r2SCAN predicts that Li2CaTe2 (lithium calcium telluride) [P-3m1, #164] has a cell volume per atom of 26.7 Å3/atom.
r2SCAN predicts that O4Sr3 [Cm, #8] has a cell volume per atom of 16.1 Å3/atom.
optB86b-vdW gives GeSe [Pmmn, #59] a cell volume per atom of 22.5 Å3/atom. In experiments on GeSe (Pnma), the volume is 22.91 Å³/atom (diffraction).
r2SCAN gives intermetallic Zr2Au2In [P4/mbm, #127] a cell volume per atom of 20.6 Å3/atom.
r2SCAN predicts that BaSn2V2O8 (barium tin vanadium oxide) [R-3m, #166] has a cell volume per atom of 18.9 Å3/atom.
r2SCAN gives intermetallic LaGa2Al2 [I4/mmm, #139] a cell volume per atom of 20.3 Å3/atom.
r2SCAN+rVV10 predicts that Ba2F2O2 [C2/m, #12] has a cell volume per atom of 17.7 Å3/atom.
r2SCAN predicts that Zn7Au2S8 (zinc gold sulfide) [F-43m, #216] has a cell volume per atom of 20.2 Å3/atom.
PBEsol gives Co2InP2 (cobalt indium phosphide) [I4/mmm, #139] a cell volume per atom of 16.2 Å3/atom.
r2SCAN+rVV10 gives Ta2Si2N5 [P-6m2] a cell volume per atom of 11.1 Å3/atom.
r2SCAN predicts that intermetallic LiMgSn4 [I4/mcm, #140] has a cell volume per atom of 24.3 Å3/atom.
r2SCAN+rVV10 predicts that Bi2In2Te2Se3 [R-3m] has a cell volume per atom of 31.7 Å3/atom.
r2SCAN predicts that intermetallic V2Pd [P4/nmm, #129] has a cell volume per atom of 13.9 Å3/atom.
PBEsol predicts that Pt8Si [Cmmm] has a cell volume per atom of 15.2 Å3/atom.
r2SCAN gives Mg6Ga2Ge (magnesium gallium germanide) [P-62m, #189] a cell volume per atom of 20.2 Å3/atom.
r2SCAN predicts that CdAl2S4 (cadmium aluminum sulfide) [I-42m, #121] has a cell volume per atom of 22.5 Å3/atom. When CdAl2S4 (I-4) is measured, the volume is 22.82 Å³/atom (diffraction).
r2SCAN+rVV10 gives CsGaSe2-mC16 [C2/c, #15] a cell volume per atom of 33.3 Å3/atom.
PBEsol predicts that BaSi4 (barium silicide) [I4/mmm, #139] has a cell volume per atom of 20.9 Å3/atom.
r2SCAN gives Be2VO3F3 [C2] a cell volume per atom of 12.5 Å3/atom.
r2SCAN predicts that intermetallic LuHgIn [P63mc, #186] has a cell volume per atom of 23.9 Å3/atom.
r2SCAN predicts that Ba2MgF6 [Fm-3m] has a cell volume per atom of 14.8 Å3/atom.
r2SCAN gives CoAlO3 (cobalt aluminum oxide) [R-3, #148] a cell volume per atom of 8.5 Å3/atom.
r2SCAN gives CHf2N3Zr2 [R-3m, #166] a cell volume per atom of 12.1 Å3/atom.
r2SCAN predicts that SrPtGe3 (strontium platinum germanide) [I4mm, #107] has a cell volume per atom of 20.6 Å3/atom.
r2SCAN predicts that Ba2GeTe4 [P21/m, #11] has a cell volume per atom of 38.9 Å3/atom.
r2SCAN+D4 gives Br2Cd2Cl3Li [P3m1, #156] a cell volume per atom of 25.9 Å3/atom.
PBEsol predicts that intermetallic LaMg3Zn2 [P6/mmm, #191] has a cell volume per atom of 21.9 Å3/atom.
r2SCAN predicts that MgPt2Ga2Ge (magnesium platinum gallium germanide) [P-4m2, #115] has a cell volume per atom of 17.9 Å3/atom.
r2SCAN gives YThAs2 (yttrium thorium arsenide) [R-3m, #166] a cell volume per atom of 25.9 Å3/atom.
PBEsol gives Sc2Mg5Sn2C [R-3m] a cell volume per atom of 21.1 Å3/atom.
HSE06 predicts that orthorhombic antiperovskite Ca3NP has a cell volume per atom of 20.9 Å3/atom. Experimentally, Ca3NP (Pm-3m) has a volume of 21.16 Å³/atom (diffraction).
r2SCANh predicts that ordered Ba0.5Sr0.5TiO3 [Cm, #8] has a cell volume per atom of 12.4 Å3/atom.